Computed values

Crystal  Symmetry  Case  Theory  Remark  Calculated E_gap [eV]  experimental value
MgFe2O3  C2/m  at 3 GPa  optB88-vdW  not the ground state  0.00  -
Al3As2Sb  I-4m2  at 2 GPa  rSCAN  -  1.44  -
Ba4PoTe3  Pm-3m  +0.8% biaxial strain in the (001) plane  TASK  -  3.02  -
HfTi3CN  Amm2  -  r2SCAN meta-GGA  -  0.00  -
MoIn  P21/m  -  BLYP  -  0.00  -
MgGeO3 (magnesium metagermanate)  P21/m  +3.6% biaxial strain in the (001) plane, other dimensions held  mBJ  -  5.36  unstrained MgGeO3 (Pbca): optical gap = 5.68 eV (polycrystal, 295 K, diffuse reflectance)
VTaC2  R-3m  -  r2SCAN meta-GGA  -  0.00  -
CaGa2SiPN3  Cm  -  OFR2  -  1.18  -